First-principles data

Task: estimate the PBE result for Cs3KLi2La2Cl12 (P-4m2).
Answer: average volume per atom 31.4 Å^3/atom

Q: What does PBEsol give for MnCrNb₂P₂ (Pmn2₁)?
A: The average volume per atom is 13.0 Å^3/atom.

Q: What does PBE give for IrRu (R3̄m)?
A: The average volume per atom is 14.1 Å^3/atom.

Task: estimate the PET-MAD-S 1.6 (machine-learned potential) result for fcc indium.
Answer: average volume per atom 26.0 Å^3/atom
When In (I4/mmm) is measured, the volume is 25.49 Å³/atom (diffraction).

Q: What does PET-OMat-S (machine-learned potential) give for Ni₂CoSi₆ (Immm)?
A: The average volume per atom is 13.0 Å^3/atom.

Q: What does r2SCAN give for altaite (lead(II) telluride)?
A: The average volume per atom is 34.7 Å^3/atom.
In the lab, PbTe (Fm-3m) shows a volume of 33.90 Å³/atom (diffraction).

Task: estimate the PBEsol result for TiPdSi2 (P21/m).
Answer: average volume per atom 14.7 Å^3/atom

Q: What does PET-OMat-S (machine-learned potential) give for Ga4AlAs4Sb (Imm2)?
A: The average volume per atom is 24.9 Å^3/atom.

Task: estimate the r²SCAN+D3(BJ) result for Sb₃GaSe₃STe₂ (Cm).
Answer: average volume per atom 27.6 Å^3/atom

Q: What does MACE-MPA-0 (machine-learned potential) give for SnZrPb₂O₆ (Pmm2)?
A: The average volume per atom is 14.7 Å^3/atom.

Task: estimate the PBE result for CdZrO₃ (cadmium zirconate) (R32).
Answer: average volume per atom 13.7 Å^3/atom

Task: estimate the PET-MAD-S 1.6 (machine-learned potential) result for W2MoSiGe5 (C2).
Answer: average volume per atom 14.6 Å^3/atom

Task: estimate the PET-OMat-S (machine-learned potential) result for TaScC₂ (R3̄m).
Answer: average volume per atom 11.8 Å^3/atom

Q: What does PET-OMat-S+D3(BJ) (machine-learned potential) give for BiInSb₆Te₁₂ (Pm)?
A: The average volume per atom is 31.8 Å^3/atom.

Task: estimate the PBEsol result for B2 ZnTi.
Answer: average volume per atom 14.9 Å^3/atom

Q: What does PET-OMat-S (machine-learned potential) give for NiCo₂Si₆ (I4/mmm)?
A: The average volume per atom is 12.9 Å^3/atom.

Q: What does SevenNet-l3i5 (machine-learned potential) give for Si6Sn5Ge (P31m)?
A: The average volume per atom is 27.3 Å^3/atom.

Q: What does SevenNet-0 (machine-learned potential) give for ordered Mg₀.₅Zn₀.₅S₀.₅Se₀.₅ (P3m1)?
A: The average volume per atom is 23.3 Å^3/atom.

Task: estimate the optB88-vdW result for theta-CuAl₂ (I4/mcm).
Answer: average volume per atom 15.2 Å^3/atom
In experiments on CuAl2 (I4/mcm), the volume is 14.96 Å³/atom (diffraction).

Q: What does PET-OMat-S (machine-learned potential) give for Ti4TaSiGe6 (P2)?
A: The average volume per atom is 16.1 Å^3/atom.

Task: estimate the PBE result for Ta₂O₅ (tantalum(V) oxide) (Pmmn).
Answer: average volume per atom 14.1 Å^3/atom
Experiment gives Ta2O5 (Pmmm) a volume of 12.73 Å³/atom (diffraction).

Task: estimate the PBE result for In2GaAlP4 (P3m1).
Answer: average volume per atom 23.6 Å^3/atom

Task: estimate the r2SCAN result for PbSi₉ (R3m).
Answer: average volume per atom 21.7 Å^3/atom

Task: estimate the PET-OMAD-S+D3(BJ) (machine-learned potential) result for Zn3SSe2 (Cmc21).
Answer: average volume per atom 20.6 Å^3/atom